Computed values

With DFT-HSE06, we obtain for Ir_Si (site 2 of 3) in BaSi₂ (space group Pnma) (substitution level 1/16) a calculated largest spacing between adjacent energy levels near the Fermi level of 0.280 eV and a calculated ε(lowest unoccupied) − ε(highest occupied) of 0.000 eV. Measurements on undoped BaSi2 (orthorhombic BaSi2 type, Pnma) find a band gap of 1.3 eV (300 K, indirect). With HISS, we obtain for Br_O (5-fold site) in BaAl₂O₄ (space group P6₃22) (4.17% Br doping) a calculated largest spacing between adjacent energy levels near the Fermi level of 3.667 eV, a calculated ε(lowest unoccupied) − ε(highest occupied) of 1.944 eV, a total spin moment per cell of 1 μ_B and a largest atomic spin magnetic moment of 0.029 μ_B. Measurements on undoped BaAl2O4 (P63) find a band gap of 5.8 eV (approximate). Calculations on V_Ga[0] (site 1 of 3) in Sr₂PtZn₃Ga₄ (space group P-4m2) (30 atoms per supercell, pure elements as reference) with DFT-r2SCAN yield a defect formation energy of 0.99 eV. Calculations on Sn substituting for Ge in LaPd4Ge2 (space group P42/mnm) (1 in 8) with r2SCAN+SOC yield a DOS within ~0.4 eV of EF of 0.524 states/eV per atom. With HISS, we obtain for a neutral N vacancy (next to 5 Al and 1 Ti) in TiAl3N4 (space group I4/mmm) (40-atom cell) a DOS within ~0.4 eV of EF of 0.171 states/eV per atom. Calculations on TaVPd₁₀ (space group C2/m) with DFT-r2SCAN yield a mean atomic volume of 15.0 A^3/atom. With HSEsol, we obtain for WTiO₄ (space group P2₁2₁2) a DOS within ~0.4 eV of EF of 0.321 states/eV per atom. Calculations on the Y₆AsSe₅ (010) surface (space group C2/m) (film thickness 6.0 Å) with HSE12s (remark: doubtful) yield a DOS within ~0.2 eV of EF of 0.458 states/eV per atom. Calculations on the Sr₃Au₂Ga₄ (110) surface (space group C2/m) (film thickness 8.3 Å) with r2SCAN+SOC yield a DOS within ~0.2 eV of EF of 0.575 states/eV per atom. Calculations on AuSn₂Sb (space group R-3m) with DFT-HSE06 (remark: doubtful: it includes the strain energy of another functional's geometry) yield a formation energy per atom of -0.01 eV/atom. With DFT-PBEsol, we obtain for Mg_Ga (next to 4 As) in ordered Ga₀.₅Al₀.₅As₀.₅Sb₀.₅ (space group R3m) (substitution level 1/8) an energy of substitution of -0.12 eV. With MACE-MPA-0+D3(BJ) (machine-learned potential), we obtain for ScCuOS (space group P4/nmm) a shear modulus (VRH average) of 50.61 GPa, an E_Hill of 133.8 GPa, a C11 of 227.2 GPa, a C12 of 103.3 GPa, a C13 of 88.57 GPa and a C33 of 145.2 GPa. Calculations on FeCo₅Ga₄ (space group P4/mmm) with PET-OMat-S (machine-learned potential) yield a lowest zone-center optical phonon frequency (negative if imaginary) of 76.44 cm^-1. Calculations on Co₄Pt₅Cu (space group P4/mmm) with DFT-HSE06 (remark: doubtful: it relaxed to a cell whose proportions differ from the given one's by over 8%) yield a DOS within ~0.4 eV of EF of 0.322 states/eV per atom, a spin polarization near the Fermi level of -33.13 % and a largest atomic spin magnetic moment of 2.478 μ_B. With DFT-HSE06, we obtain for Fe_Si in Ba₂MgSi₂O₇ (space group C2/c) (substitution level 1/8) a unit-cell parameter a of 8.463 Å, a lattice constant b of 10.79 Å, a c lattice constant of 8.514 Å, a mean dopant–neighbour distance over the 4 closest atoms of 1.770 Å and a relative change in volume per atom of 0.977 %. With DFT-PBEsol, we obtain for CaCu₂Al (space group R-3m) a B0 of 61 GPa. Calculations on Bᵢ[0] in Sb₃Te₂S (space group P-3m1) (periodic cell with 48 atoms) with rVV10 yield a calculated ε(lowest unoccupied) − ε(highest occupied) of 0.000 eV. With r2SCAN-L, we obtain for Te_Bi (next to 4 Bi and 4 La) in LaGaBi₂ (space group P6/mmm) (substitution level 1/24) a DOS within ~0.4 eV of EF of 0.288 states/eV per atom. Calculations on a neutral Cu vacancy in Y2Rh3Cu (space group R-3m) (24-atom cell, from the pure elements) with vdW-DF2 (remark: doubtful: it includes the strain energy of another functional's geometry) yield a defect formation energy of 0.98 eV. With PET-OMAD-S (machine-learned potential), we obtain for SrGaN (space group P4/nmm) a formation energy per atom of -0.68 eV/atom. Calculations on NiPtSi₄ (space group P4/mmm) with MACE-MPA-0 (machine-learned potential) yield a Debye temperature from elastic constants of 269.2 K. Calculations on the ThNCl (100) surface (space group P4/nmm) (film thickness 12.1 Å) with DFT-HSE06 yield a calculated bandgap of 3.71 eV. Measurements on bulk ThNCl (P4/nmm) find a band gap of 3.79 eV (UV-vis diffuse reflectance). Calculations on Ta₆Fe₇ μ phase with DFT-r2SCAN yield a unit-cell parameter a of 4.883 Å, a c lattice constant of 26.92 Å, a crystallographic density Dx of 13.23 g/cm3, a mean nearest-neighbour (NN) spacing of 2.571 Å and a smallest interatomic separation of 2.429 Å. Measurements on it find a = 4.911, c = 26.98 Å (Fe7W6 type, X-ray diffraction). With DFT-PBEsol, we obtain for a film with its surfaces parallel to the (100) planes of V₄N₃ (about 8 Å thick, with niobium in place of the outermost vanadium) a vacuum work function of 3.93 eV. Calculations on the (11-20) surface of PtAuAg2 (space group R-3m) (5.6 Å film) with DFT-r2SCAN yield a mean nearest-neighbour (NN) spacing of 2.724 Å, a slab thickness d between the centres of the outermost atoms of 4.305 Å and a smallest interatomic separation of 2.624 Å. With PET-MAD-S 1.6 (machine-learned potential), we obtain for Bi substituting for Cd in cinnabar-type CdTe (space group P3121) (1 in 12) (remark: doubtful: the cell's symmetry or starting geometry may have kept it from a lower structure) an energy of substitution of 1.73 eV. Calculations on the MnSe₂O₅ (001) surface (space group C2/c) (film thickness 5.1 Å) with PBEsol+DMFT yield a largest lasting magnetic moment of any d shell in the paramagnetic regime of 4.859 μ_B and a maximum equal-time d-shell moment of 4.874 μ_B. Calculations on the FeCo₄Ni (11-20) surface (space group P3m1) (film thickness 3.7 Å) with DFT-r2SCAN yield a largest atomic spin magnetic moment of 3.204 μ_B. Calculations on the Ba₂CaWO₆ (010) surface (space group C2/m) (film thickness 5.9 Å) with SG4 yield an ionisation energy of 4.75 eV. With DFT-r2SCAN, we obtain for the HfMoO₄ (100) surface (space group Cmmm) (film thickness 6.7 Å) a DOS within ~0.2 eV of EF of 0.257 states/eV per atom, a spin polarization near the Fermi level of 100 % and a largest atomic spin magnetic moment of 1.164 μ_B. Calculations on V_Ca[0] (site 1 of 3) in Ca₅MnSe₆ (space group C2/m) (periodic cell with 36 atoms) with DFT (LDA) yield a total spin moment per cell of 13 μ_B and a largest atomic spin magnetic moment of 4.539 μ_B. Calculations on the (010) surface of OsTe2 (space group Pnnm) (9.6 Å film) with DFT (LDA) yield a vacuum work function of 4.96 eV.